Simulation summary

Compound  Symmetry  Case  Theory  Remark  Result  expt.
Ag4Cl5Cu  R3m, no. 160  (0001) in-plane biaxial strain of +2.4%, no out-of-plane cell relaxation  DFT-HSE06  -  avg. NN distance r_NN 2.562 angstrom; d_min(Cl–first shell) 2.363 angstrom; d_max from Cl to its first coordination shell 2.642 angstrom  -
AcCuF6  R-3m, no. 166  -  DFT-r2SCAN  not the ground state  net magnetization 0.2 μB/atom  -
Br6CsOs  R-3m, no. 166  -  DFT-PBEsol  -  maximum spin magnetic moment on a single atom 1.741 μB  -
LaNiO3  Imma, no. 74  -  DFT-PBEsol  -  atomic volume 11 Å³ per atom  LaNiO3 (R-3c): volume 11.25 Å³/atom (diffraction)
Ba6Ni5O15  R32, no. 155  at 3 GPa  BEEF-vdW  -  maximum spin magnetic moment on a single atom 1.490 μB  -
CuGa2Ti6  P-62m, no. 189  -  DFT-r2SCAN  -  atomic volume 16 Å³ per atom  -
La2Sb  I4/mmm, no. 139  +3.6% isotropic strain within the (001) plane  DFT-r2SCAN  -  atomic volume 35 Å³ per atom  unstrained La2Sb (I4/mmm): volume 32.32 Å³/atom (diffraction)
CdMgRh8Si2Zn4  I4/mmm, no. 139  -  DFT-r2SCAN  -  cell parameter a 5.952 angstrom; lattice parameter c 12.26 angstrom; crystal density 9.773 g/cc; avg. NN distance r_NN 2.563 angstrom; d_min(Rh–first shell) 2.524 angstrom; d_max from Rh to its first coordination shell 2.998 angstrom  -